DFT results

Formula  Symmetry  Case  Functional  Remark  Result  experimental value
ScSbSeTe₂  R3m, No. 160  -  PBE+D3(BJ)  -  formation enthalpy -0.77 eV per atom  -
Li₂CoMn₃O₈  R3m, No. 160  -  BLYP+U  -  magnetic moment per atom 0.43 μB/atom  -
ZrMoN₂  R3̄m, No. 166  ε_[11̄00] = +3%, uniaxial  DFT-PBE  -  c-axis lattice parameter 14.88 Å; density ρ 7.993 g cm⁻³; average nearest-neighbor distance 2.227 Å; shortest Zr–neighbor distance in the first coordination shell 2.237 Å; longest Zr–X distance (X = first-shell neighbor) 2.265 Å; average strain perpendicular to the loading direction -1.122 %  -
ruthenium tetroxide  C2/c, No. 15  ε_[001] = -0.8%, uniaxial  HSE06@PBE  -  calculated direct band gap 3.759 eV  -
ordered MoS₀.₅SeTe₀.₅  P2₁/m, No. 11  (001) in-plane biaxial strain of +2.4%  HSE06@PBE  -  calculated direct band gap 1.660 eV  -
BaAl₂HfO₆  R32, No. 155  -  HSE06@PBE  -  calculated band gap Eg 4.94 eV  -
CaTiCd4Sb4  P2/m  -  DFT-PBEsol  doubtful  density of states N(E) averaged over approximately EF ± 0.2 eV 0.426 states/eV per atom  -
Mn4NiZn5  Cmmm  +2% biaxial strain in the (001) plane  DFT-PBEsol  -  a-axis length 4.206 Å; b-axis lattice constant 21.00 Å; c-axis lattice parameter 2.830 Å; density ρ 8.043 g cm⁻³; average nearest-neighbor distance 2.509 Å; shortest Mn–neighbor distance in the first coordination shell 2.540 Å  -
ordered NiGe₀.₂₅Si₀.₇₅  Pm, No. 6  -  GFN1-xTB (tight binding)  doubtful: it relaxed to a cell whose proportions differ from the given one's by over 8%  compression modulus 91 GPa  -
RuVO4  Cmmm  on the lattice of RuNbO4  DFT-PBE  -  density of states N(E) averaged over approximately EF ± 0.2 eV 0.834 states/eV per atom; spin polarization around the Fermi energy 8.61 %; largest atomic spin magnetic moment 0.699 μ_B  -
KLuIrO₄  I4mm, No. 107  -  vdW-DF-cx  -  lowest ω_opt(Γ) (< 0 if imaginary) -69.21 cm-1  -
spinel cadmium chromium sulfide  Fd3̄m, No. 227  ferromagnetic  DFT-r2SCAN  -  magnetic moment per atom 0.86 μB/atom  CdCr2S4 (spinel, Fd-3m): saturation moment per atom = 0.86 μB
ordered Hf₀.₅Zr₀.₂₅Ti₀.₂₅O₂  Cmmm, No. 65  -  DFT-PBEsol  -  a-axis length 6.737 Å; b-axis lattice constant 6.739 Å; c-axis lattice parameter 6.303 Å; density ρ 7.243 g cm⁻³; average nearest-neighbor distance 2.015 Å; shortest Zr–neighbor distance in the first coordination shell 2.070 Å  -
Sn₂GePb₇  Imm2, No. 44  -  DFT-PBEsol  -  density of states N(E) averaged over approximately EF ± 0.2 eV 0.230 states/eV per atom  -
YHf₂Zr  Pmm2, No. 25  ε_[001] = +1.2%, uniaxial  DFT-PBEsol  -  longest Hf–X distance (X = first-shell neighbor) 3.436 Å; average strain perpendicular to the loading direction -0.277 %  -
Hf2SnPtS8  P2/m  -0.8% uniaxial strain along [100]  PBE+D3(BJ)  -  longest Hf–X distance (X = first-shell neighbor) 2.543 Å; average strain perpendicular to the loading direction 0.186 %  -
Ca₂BiNbO₆  Amm2, No. 38  using the Sr₂BiNbO₆ cell parameters  HSE06@PBE  -  calculated direct band gap 4.490 eV  -
ordered Sc₀.₅In₀.₅N  P3̄m1, No. 164  -  MACE-MPA-0 (machine-learned potential)  -  volume per atom 12.3 Å3/atom  -
TaMoSe₃Te  P3m1, No. 156  -  DFT (LDA)  -  volume per atom 21.0 Å3/atom  -
Sc3NiSi3  C2/m  -  DFT-PBE  -  magnetic moment per atom 0.00 μB/atom  -
Ca3P2  P-3m1  +2% uniaxial strain along [11-20], other dimensions held  DFT-PBEsol  without LO-TO splitting  highest optical phonon frequency at Γ 265 cm-1  -
MnFePtNi  Pmm2  +3% biaxial strain in the (010) plane  DFT-PBE  doubtful  density of states N(E) averaged over approximately EF ± 0.4 eV 0.929 states/eV per atom; largest atomic spin magnetic moment 3.567 μ_B; elastic strain energy 9.409 meV/atom; mean in-plane stress σ∥ (positive = tensile) 3.692 GPa  -
Mo₃Ga  Cmmm, No. 65  -  revPBE  -  calculated band gap Eg 0.00 eV  Mo3Ga (Pm-3n): band gap = 0 eV (a metal, no gap)
Mg₃SeTe₂  P3m1, No. 156  -  DFT (LDA)  -  harmonic average of the effective mass of holes over crystal directions 0.425 m_0; Hill-averaged shear modulus GH 13.39 GPa; Young's modulus (Voigt–Reuss–Hill average) 36.29 GPa; single-crystal elastic constant C11 63.52 GPa; single-crystal elastic constant C12 32.80 GPa  -
ordered W₀.₇₅Mo₀.₂₅Se₂  Pmm2, No. 25  (010) in-plane biaxial strain of +2%  r²SCAN+rVV10  -  calculated direct band gap 1.286 eV  -
AlInGa2O6  P-3m1  -  DFT-PBEsol  doubtful: it includes the strain energy of another functional's geometry  formation enthalpy -2.01 eV per atom  -
AgLiNb₂O₆  R3, No. 146  -  DFT (LDA)  -  volume per atom 11.3 Å3/atom  -
zincblende cadmium sulphide  -  (111) in-plane biaxial strain of +3%  HSE06@PBE  -  calculated direct band gap 1.668 eV  unstrained CdS (sphalerite, F-43m): band gap = 2.42 eV (298 K)
ReAl  P4/mmm, No. 123  using the MnAl cell parameters  r²SCAN+rVV10  -  single-crystal elastic constant C44 169.9 GPa  -
sarcopside-type Ni3P2O8  P21/c  -  LAK  -  largest atomic spin magnetic moment 1.740 μ_B  -
delafossite InAgO2  R-3m  -  DFT-r2SCAN  -  calculated band gap Eg 0.71 eV  band gap = 2.05 eV (3-layer polytype, powder, diffuse reflectance)
ordered BaZr₀.₅Ti₀.₅O₃  P4/mmm, No. 123  initial symmetry Pmm2  DFT-PBEsol  -  relative energy E_rel (reference: P4/mmm structure) 0.00 meV/atom  -